- NaSr$_5$GeSe$_5$ (space group #8): r²SCAN G-modulus 18 GPa, tensile modulus 47 GPa
- ZnGaAsTe (space group P-3m1), (0001) surface: r²SCAN+rVV10 work function 5.85 eV
- K$_2$Se$_3$S$_{22}$ (space group #5): HSE computed smallest direct band-gap energy E$_g$,dir 2.52 eV
- MgZnSn$_2$As$_4$ (space group #82): r²SCAN compression modulus 57 GPa
- YAgSe$_2$ (space group #113): r²SCAN crystal density 5.98 g cm⁻³, decomposition energy ΔE$_d$ (compound minus competing phases) -11 meV per atom, cohesive energy E$_c$ 4.45 eV atom⁻¹; vs measured: YAgSe2 (orthorhombic, AgErSe2 type, P212121): density = 5.79 g/cm³ (X-ray density)
- Ta$_2$WMo$_2$O$_{14}$(0 1 0) surface (space group #31): r²SCAN+rVV10 EA (semi-local DFT) 6.12 eV, depth of the valence band maximum below the vacuum level in semilocal DFT 8.03 eV
- KCr24S36 (space group P-3m1): r²SCAN surface area fraction of the dominant form on the equilibrium crystal shape 85 %, equilibrium crystal shape (ECS) flatness 11.74, elongation of the Wulff shape 1
- monoclinic GaAlO3 (space group C2/m): HSE06 with spin-orbit coupling computed bandgap 5.14 eV; vs measured: GaAlO3 (alloy, R-3c): band gap = 6.45 eV (film, XPS energy-loss onset)
- HgTe (space group Pnma): r²SCAN+rVV10 crystal density 8.41 g cm⁻³, decomposition energy ΔE$_d$ (compound minus competing phases) 71 meV per atom, cohesive energy E$_c$ 1.71 eV atom⁻¹; vs measured: HgTe (F-43m): cohesive energy = 1.6 eV per atom (298 K); HgTe (coloradoite, F-43m): density = 8.07 g/cm³ (natural mineral, specific gravity)
- Y$_2$ZnTe$_4$ (space group #62): r²SCAN+rVV10 E$_f$ -1.32 eV atom⁻¹
- Zr5CSb3 (space group P63/mcm), (10-10) surface: GGA-PBEsol surface energy 1.33 J/m2
- Sc$_2$HfN$_3$(1 1 2) surface (space group #139): r²SCAN surface energy 1.75 J/m2